1. cubic MnS (F-43m), P = 2 GPa: DFT-PBEsol net spin moment 2.10 μB/atom
2. rhombohedral Al5Ru (R-3c): PET-OMat-S (machine-learned potential) lowest zone-center optical phonon frequency (negative if imaginary) 70.91 cm⁻¹
3. rhombohedral Al5As4P (R3m): DFT-PBEsol lowest zone-center optical phonon frequency (negative if imaginary) 51.74 cm⁻¹
4. orthorhombic MoW (Cmme): DFT-PBEsol unit-cell edge length a 3.141 Å, b-axis lattice constant 4.448 Å, lattice constant c 8.900 Å, mass density 14.95 g/cm3, nearest-neighbor distance averaged over all atoms 2.717 Å, shortest W–neighbor distance in the first coordination shell 2.723 Å
5. Ge5SiN8 (F-43m), -1% biaxial strain in the (001) plane: DFT-PBEsol strain-induced change in total energy 2.802 meV per atom, mean in-plane stress σ∥ (positive = tensile) -4.624 GPa
6. orthorhombic N2O3Zr3 (Cmc21), -2.25% biaxial strain in (001), no Poisson relaxation: DFT-r2SCAN (remark: doubtful) conduction-band effective mass 1.11 m_e
7. rhombohedral GaP (R-3m), -2.4% equibiaxial strain in (10-10): CHGNet 0.3.0 (machine-learned potential) volume per atom 20.6 Å^3/atom [observed: unstrained GaP (F-43m): volume = 20.24 Å³/atom (diffraction)]
8. CuGaW2O8 (P2), +0.75% shear strain between [001] and [010]: RPBE strain-induced change in total energy 0.121 meV per atom, shear component of the stress tensor 0.446 GPa